We ran vdW-DF-cx on PbC2O4 [P-1] (+0.5% biaxial strain in the (001) plane) and found that its calculated minimum vertical band gap is 2.735 eV.

We ran GGA-PBEsol on GaSc3N4 [P3m1] (constrained to the In3GaN4 lattice) and found that its calculated minimum vertical band gap is 2.003 eV.

We ran WC on beta-Ge3N4 and found that its calculated minimum vertical band gap is 1.849 eV.

When SnMgSSe [R3m] is calculated with revPBE, the calculated minimum vertical band gap is 0.710 eV.

When GaInPAs [R3m] (biaxial ε∥ = +2%, (0001) plane) is calculated with DFT-LDA (remark: doubtful: the gap is so narrow that the bands may be crossed or inverted), the calculated minimum vertical band gap is 0.124 eV.

We ran GW (G0W0@PBE) on wurtzite MgO [P63mc] and found that its calculated minimum vertical band gap is 5.550 eV. Measurements on MgO (rock salt, Fm-3m) find a band gap of 7.83 eV.

We ran GW (G0W0@PBE) on Al2SeS [P-6m2] (constrained to the Ga2SeS lattice) and found that its calculated minimum vertical band gap is 3.212 eV.

When BaSrTi2O6 [Amm2] is calculated with PW91, the calculated minimum vertical band gap is 2.277 eV. In experiments on BaSrTi2O6 (alloy, Pm-3m), the smallest direct gap is 3.96 eV (film, optical transmittance).

When GeF2 [Pnma] is calculated with PBE0@PBE, the calculated minimum vertical band gap is 6.187 eV.

We ran GGA-PBE on NbTaLi2O6 [R-3] (+3% shear, axes [11-20] and [1-100]) and found that its calculated minimum vertical band gap is 2.897 eV.

When h-WO3 [P6/mmm] (biaxial ε∥ = -3%, (10-10) plane) is calculated with GGA-PBE, the calculated minimum vertical band gap is 1.389 eV. Measurements on unstrained WO3 (P21/c) find a smallest direct gap of 3.5 eV (direct optical gap, photoelectrochemical).

When GaAl2In2Y3N8 [Cm] (uniaxial ε_[100] = +2.4%, ε⊥ = 0) is calculated with r²SCAN, the calculated minimum vertical band gap is 1.867 eV.

When PI3 [R-3] (uniaxial strain ε = -1% along [1-100]) is calculated with HSE, the calculated minimum vertical band gap is 2.876 eV.

When Ge2N2O [Cmc21] is calculated with HSE06@PBE, the calculated minimum vertical band gap is 4.420 eV.

We ran DFT-LDA on BaH2GeO4 [I-42d] (under an applied pressure of 6 GPa) and found that its calculated minimum vertical band gap is 4.562 eV.

When Al2GaInN4 [P3m1] (uniaxial strain ε = +1% along [1-100]) is calculated with GW (G0W0@PBEsol), the calculated minimum vertical band gap is 2.297 eV.